First-principles data

According to SevenNet-0 (machine-learned potential), SnSiGe2O8 in P-1 (+1% biaxial strain in the (001) plane) has an E_strained − E_unstrained of 2.169 meV/atom and a direction-averaged in-plane stress σ_ip (positive for tension) of 3.418 GPa.
Measurements on ZrO2 (P42/nmc) find a highest zone-centre phonon of 648 cm⁻¹ (tetragonal, powder, Raman spectroscopy). According to DFT-PBE, ZrO2 in P42/nmc (remark: without LO-TO splitting) has a maximum zone-center phonon frequency (no LO-TO splitting) of 621 cm⁻¹.
According to DFT-PBE, hexagonal Co₂Pt₂SiGe in P-6m2 (external pressure of 4 GPa) has a unit-cell parameter a of 4.033 Å, a lattice parameter c of 5.476 Å, a theoretical density of 13.10 g/cm3, an average nearest-neighbor distance of 2.449 Å and a mean bond length between the Pt site and its 14 nearest neighbours of 2.707 Å.
According to DFT-PBEsol, rhombohedral GeSiCSn in R3m (+1% strain applied along the [0001] axis) has a computed energy band gap of 0.00 eV.
At the SCAN level, cubic ZrSe₂ in Fm-3m (remark: doubtful) shows a density of states within about 0.2 eV of the Fermi energy of 0.252 states/eV per atom.
At the PET-OMAD-S (machine-learned potential) level, monoclinic Ta₂Nb₂TiC₅ in Cm shows a lowest Γ-point phonon frequency excluding acoustic modes (imaginary reported as negative) of 109.1 cm⁻¹.
At the Stillinger-Weber (force field) level, orthorhombic Cd₃SSeTe in Imm2 (biaxially strained by +2% in the (001) plane) shows an E_strained − E_unstrained of 5.554 meV/atom and a direction-averaged in-plane stress σ_ip (positive for tension) of 1.538 GPa.
At the SevenNet-l3i5+D3(BJ) (machine-learned potential) level, rhombohedral ZnTlGaO₄ in R3m (remark: without LO-TO splitting) shows a maximum zone-center phonon frequency (no LO-TO splitting) of 580 cm⁻¹.
At the r2SCAN+D3(BJ)-ATM+SOC level, LaThW2B8 in Amm2 (+1.5% biaxial strain in the (001) plane) shows a V/N of 11.6 Å³ per atom.
At the DFT-PBE level, rhombohedral ZnSiTe₃ in R3c shows a ΔH_f of 0.04 eV per atom.
When TaV2 (Fd-3m) is measured, the shear modulus is 47.8 GPa (10 K, resonant ultrasound spectroscopy). When TaV2 (alloy, Im-3m) is measured, the Young's modulus is 143.8 GPa (295 K, resonant ultrasound spectroscopy). At the DFT (r2SCAN) level, C15 TaV₂ in Fd-3m shows a density of states within about 0.2 eV of the Fermi energy of 1.293 states/eV per atom, a modulus of rigidity (Hill average) of 26.96 GPa, a Young's modulus (Voigt–Reuss–Hill average) of 77.53 GPa, an elastic modulus C11 of 259.1 GPa, an elastic modulus C12 of 182.1 GPa and an elastic modulus C44 of 21.17 GPa.
According to PET-OMat-S (machine-learned potential), monoclinic SnSiO₄ in P2 ([010] axis strained by +2%, remaining dimensions unchanged) has an E_strained − E_unstrained of 0.810 meV/atom and a uniaxial tensile stress (negative in compression) of 0.820 GPa.
At the DFT-PBEsol level, monoclinic In₃GaPAs₃ in Pm (biaxially strained by -2.4% in the (100) plane) shows a V/N of 25.5 Å³ per atom.
According to DFT (LDA), tetragonal IrMo₂Al in P4/mmm (remark: doubtful: it includes the strain energy of another functional's geometry) has a ΔH_f of -0.20 eV per atom.
At the DFT-PBE level, trigonal LaScO₃ in P3m1 shows an average electron effective mass of 1.06 m_e.
At the DFT-PBEsol level, trigonal BiSbTe in P3m1 (+3% strain applied along the [1-100] axis) (remark: doubtful) shows an E_strained − E_unstrained of 3.472 meV/atom.
According to DFT-PBE, Na2ZnSe2 in Ibam (on the lattice of Na2ZnS2) has a directionally averaged hole effective mass (harmonic mean) of 0.478 m_e.
According to DFT-PBE, tetragonal HgZnTe₂ in P-4m2 (-3% strain applied along the [001] axis) has a lowest Γ-point phonon frequency excluding acoustic modes (imaginary reported as negative) of 29.79 cm⁻¹.
According to GW (G₀W₀@PBE), tetragonal LiBeAs in P4/nmm has a computed energy band gap of 1.62 eV.
According to DFT-PBEsol, cubic Zr₃Sn in Fm-3m has a density of states within about 0.2 eV of the Fermi energy of 1.450 states/eV per atom and an average v_F of 2.308 10⁵ m/s.
In the lab, unstrained KAlSiO4 (P63) shows a volume of 14.35 Å³/atom (diffraction). According to PET-OMat-S (machine-learned potential), kalsilite (KAlSiO₄) in P6₃ (biaxially strained by -2% in the (0001) plane) has a V/N of 14.5 Å³ per atom.
According to optB88-vdW, 2H-WSe₂ (biaxially strained by -2% in the (0001) plane) has a lowest Γ-point phonon frequency excluding acoustic modes (imaginary reported as negative) of 21.83 cm⁻¹.
According to PBEsol+D3, orthorhombic AgAlSeS in I2₁2₁2₁ has a computed energy band gap of 1.71 eV.
According to DFT-PBEsol, ThGeO4 in I41/a (+0.75% biaxial strain in the (001) plane) (remark: without LO-TO splitting) has a maximum zone-center phonon frequency (no LO-TO splitting) of 740 cm⁻¹.
According to DFT (r2SCAN), rhombohedral SiGe in R-3m (+0.5% strain applied along the [0001] axis) has a directionally averaged hole effective mass (harmonic mean) of 0.164 m_e.
According to DFT-PBEsol, orthorhombic Nb₂O₅ in Pmmn (remark: doubtful: it includes the strain energy of another functional's geometry) has an energy per atom referenced to the I4/mmm structure of -131.1 meV/atom.
Experiment gives Ni3Fe (Pm-3m) an ordered moment of 2.97 μB (for Fe, neutron diffraction). According to DFT (r2SCAN), Ni3Fe in Pmmn has a density of states within about 0.2 eV of the Fermi energy of 0.691 states/eV per atom, a spin polarization ratio near the Fermi energy of -63.35 % and a largest on-site spin moment of 3.051 Bohr magnetons.
According to PBE+U, orthorhombic Na₂CaFeF₇ in Ima2 has a ΔH_f of -3.21 eV per atom.
According to PET-OMAD-S (machine-learned potential), hexagonal Cr₂N (under biaxial strain of +1.5% in the (0001) plane, other dimensions fixed) has an E_strained − E_unstrained of 7.413 meV/atom and a direction-averaged in-plane stress σ_ip (positive for tension) of 8.120 GPa.
At the EAM (force field) level, hexagonal TaWAl₆ in P-6m2 shows a lowest Γ-point phonon frequency excluding acoustic modes (imaginary reported as negative) of -46.00 cm⁻¹.
At the DFT-PBEsol level, orthorhombic ScMnCo in Imma (under +3.38% shear between [010] and [001]) (remark: not the ground state) shows a density of states within about 0.2 eV of the Fermi energy of 0.938 states/eV per atom, a spin polarization ratio near the Fermi energy of 7.30 %, a largest on-site spin moment of 0.865 Bohr magnetons, an E_strained − E_unstrained of 4.220 meV/atom and a shear stress of 3.025 GPa.
According to DFT-PBEsol, chalcopyrite CuAlSe₂ (under biaxial strain of +3% in the (001) plane, other dimensions fixed) has an E_strained − E_unstrained of 17.18 meV/atom and a direction-averaged in-plane stress σ_ip (positive for tension) of 4.098 GPa.